MnSn$_{2}$ [#140]
functional: rev-vdW-DF2
atomic volume: 19.2 A^3/atom
experimental value: volume 19.94 Å³/atom (157 K, diffraction)

AsBrCd$_{2}$ [#122]
functional: PBEsol
atomic volume: 30.4 A^3/atom

InRbSe [#63], +1% [010] uniaxial strain
functional: MACE-MPA-0 (machine-learned potential)
atomic volume: 35.6 A^3/atom

Cd2Hg3STe4 [Cm], -1.6% uniaxial strain along [010]
functional: r2SCAN
unit-cell parameter a: 23.69 Å
b lattice parameter: 4.487 Å
lattice parameter c: 6.476 Å
D$_{calc}$: 6.866 g cm⁻³
mean NN distance: 2.719 Å
minimum first-shell distance around Cd: 2.545 Å